Computed values

crystal, symmetry, system, measured, theory, remark, atomic volume [Å³ per atom]
tetragonal ScMn3Pt12, "P4/mmm, No. 123", -, -, MACE-MPA-0 (machine-learned potential), -, 15.4
triclinic C26H8Br2F14N2O4, "P-1, No. 2", at 2 GPa, "C26H8Br2F14N2O4 (P-1) at ambient pressure: volume = 11.57 Å³/atom (100 K, diffraction)", r2SCAN+rVV10, -, 10.0
monoclinic Co3CuSe4S4, "C2/m, No. 12", -, -, PBEsol, -, 16.1
ScAuAl, P-62c, +0.8% biaxial strain in the (10-10) plane, -, HSE06, -, 18.6
orthorhombic MnAu5, "Pmmn, No. 59", spins alternating (010) planes, -, r²SCAN, -, 17.2
rhombohedral GeBi2Te4, "R-3m, No. 166", +2% biaxial strain in the (10-10) plane, unstrained GeBi2Te4 (R-3m): volume = 29.61 Å³/atom (diffraction), vdW-DF-C09, -, 32.5
Ti3Mo2Al, P4/mmm, at 8 GPa, -, r²SCAN, -, 15.3
tetragonal LaRhNiSnSb, "P4/nmm, No. 129", -3% biaxial strain in the (100) plane, -, r²SCAN, -, 20.0
tetragonal Ca3Hf2Se7, "I4/mmm, No. 139", -, -, MACE-MPA-0 (machine-learned potential), -, 27.5
orthorhombic MgAgZn2Te4, "Ama2, No. 40", -, -, HSE06, -, 30.8
orthorhombic Ir2Pd2CoNi3Si4, "Fmm2, No. 42", -, -, PBEsol, -, 12.2
monoclinic Ag2SiS3, "P21/c, No. 14", -, -, r²SCAN, -, 21.4
tetragonal Ca5Pb4Al, "P4/mmm, No. 123", at 0.5 GPa, -, PET-MAD-S 1.6 (machine-learned potential), doubtful: it relaxed to a cell whose proportions differ from the given one's by over 8%, 28.6
tetragonal Mg3Cd2ZnSe6, "P-4m2, No. 115", -, -, LDA, -, 25.8
hexagonal niobium monoselenide, "P63/mmc, No. 194", -, -, r²SCAN, -, 17.8
rhombohedral Ag2TeCl6, "R-3, No. 148", R3 order with 67% unlike pairs, -, r2SCAN+D3(BJ), -, 24.9
cubic TaSb, "P213, No. 198", -, -, r²SCAN, -, 19.9
cubic K2LiGaF6, "Fm-3m, No. 225", at 10 GPa, -, PBEsol, -, 11.0
cubic TaRhNi4, "F-43m, No. 216", +2% biaxial strain in the (111) plane, -, PET-OMat-S (machine-learned potential), -, 12.5
tetragonal RhNiCu3Al5, "P4mm, No. 99", +1% biaxial strain in the (100) plane, -, SevenNet-0 (machine-learned potential), -, 13.2
tetragonal Ag7Ni2, "I4/mmm, No. 139", -, -, PBEsol, -, 15.2
orthorhombic Ti2Pd3NiGe3, "Amm2, No. 38", -2.25% biaxial strain in the (001) plane, -, PBEsol, -, 14.5
tetragonal Pb3Sc2O6, "I4/mmm, No. 139", -, -, HSE06, -, 15.4
ST12 germanium, -, +0.5% biaxial strain in the (001) plane, unstrained Ge (P43212): volume = 20.45 Å³/atom (diffraction), r2SCAN+rVV10, -, 20.9
orthorhombic Cs4Ca2Cl4IBr3, "Amm2, No. 38", -, -, PBEsol, -, 37.2
monoclinic V5Pd, "C2/m, No. 12", -, -, HSE06, -, 13.2
monoclinic Y2Ni2CGe2, "C2/m, No. 12", at 4 GPa, -, PBEsol, -, 15.3
orthorhombic magnesium orthogermanate, "Imma, No. 74", -, Mg2GeO4 (Fd-3m): volume = 10.01 Å³/atom (diffraction), HSE06, -, 10.2
tetragonal MgCo2Ge, "P4/mmm, No. 123", -, -, mBEEF, -, 11.9
triclinic Cd2SiGeP3Sb, "P1, No. 1", -, -, HSE06, -, 23.9
tetragonal Mg3La4Ge, "P4/mmm, No. 123", -, -, r²SCAN, -, 30.1
trigonal ScBi3Sb2Te9, "P3m1, No. 156", +1% uniaxial strain along [11-20], -, SevenNet-l3i5+D3(BJ) (machine-learned potential), -, 32.2